First-principles data

formula, space group, method, result, experiment
CaSn(BO3)2, No. 148, r²SCAN+rVV10, shear modulus of elasticity 65 GPa; tensile modulus 169 GPa, -
Gd2Co2Al, No. 71, "r²SCAN, from the Fermi surface", ⟨ħω_p⟩ 3.49 eV, -
NaAg23S8F8, No. 1, r2SCAN, theoretical band gap 0.8 eV, -
TiAs, No. 194, r2SCAN, average volume per atom 17 Å^3/atom, -
bcc Cr, -, r2SCAN, average volume per atom 13 Å^3/atom, volume 11.99 Å³/atom (diffraction)
HfMoSb4, Cm, r²SCAN+rVV10, degree of elongation of the equilibrium particle shape 1.04; fraction of the Wulff shape covered by the predominant {hkl} family 24 %, -
(111)-oriented Ag2P3 surface, No. 12, r2SCAN, E_surf 0.6 J m⁻², -
HfNb2C2, R-3m, r2SCAN, shear modulus of elasticity 141 GPa; tensile modulus 353 GPa, -